Simulation summary

| Compound | Symmetry | Case | Method | Remark | Result | experimental value |
|---|---|---|---|---|---|---|
| Sr2RuNbO6 | P4/mmm | under biaxial strain of +3% in the (001) plane | PBE | - | (001) out-of-plane strain -1.239 % | - |
| NbN | P6_3mc | - | PET-OMAD-S (machine-learned potential) | - | relative energy (rocksalt phase = 0) 303.7 meV atom⁻¹ | - |
| LaLuO3 | R-3c | - | HSE06 | - | computed VBM–CBM gap 5.67 eV | LaLuO3 (Pnma): optical gap = 5.6 eV (at an unstated temperature, on a single crystal) |
| Hf3Zr2CN4 | R3m | -1% biaxial strain in the (10-10) plane | PBEsol | - | density of states within about 0.2 eV of the Fermi energy 0.298 states/eV per atom; E(ε) − E(0) 3.835 meV atom⁻¹; mean in-plane stress σ∥ (positive = tensile) -5.294 GPa | - |
| HfSSe | P3m1 | - | r2SCAN+rVV10 | - | computed VBM–CBM gap 0.85 eV | - |
| ZrSnS4 | - | 2D sheet | LDA | - | formation energy per atom -0.98 eV per atom | - |
| ordered W0.5Mo0.5O3 | Cmm2 | relaxed from Cmm2 form 1 | PBE | - | formation energy per atom -2.05 eV per atom | - |
| β-Ge3N4 | P6_3/m | relaxed from P63 | MACE-MPA-0 (machine-learned potential) | - | volume 12.7 Å^3/atom | - |
| RbCuMnS2 | I-4m2 | - | PBE | - | me* 1.61 mₑ | - |
| NbSeI2 | - | 2D sheet, biaxial in-plane strain ε = -1.2% | PBEsol | - | VBM depth below vacuum 5.21 eV | - |
| ordered HgS0.5Se0.5 | P3m1 | - | PBE+D3(BJ) | - | formation energy per atom -0.19 eV per atom | - |
| rock-salt ScP | - | - | PBEsol | - | D(EF) 0.129 states/eV per atom; modulus of rigidity (Hill average) 66.26 GPa; E_VRH 164.1 GPa; elastic stiffness c11 241.6 GPa; elastic stiffness c12 35.86 GPa; elastic stiffness c44 48.99 GPa | - |
| CsGeI2Br | Pmmm | P = 0.5 GPa | PW91 | - | volume 39.4 Å^3/atom | - |
| B2NSb | P3m1 | - | PBEsol | - | density of states within about 0.2 eV of the Fermi energy 0.240 states/eV per atom; Fermi velocity averaged over the Fermi surface 4.446 10⁵ m/s | - |
| VS2 | - | 2D sheet | PBEsol | - | cell parameter a 3.126 Å; mean NN distance 2.331 Å; thickness between the outermost atoms 2.951 Å; shortest bond length from V to its first coordination sphere 2.331 Å; distance from vanadium to the furthest atom in its first coordination sphere 2.331 Å | - |
| Se | C2/m | P = 3 GPa | PET-OMat-S (machine-learned potential) | doubtful: it relaxed to a cell whose proportions differ from the given one's by over 8% | volume 22.4 Å^3/atom | Se (P21/c) at ambient pressure: volume = 29.81 Å³/atom (299 K, diffraction) |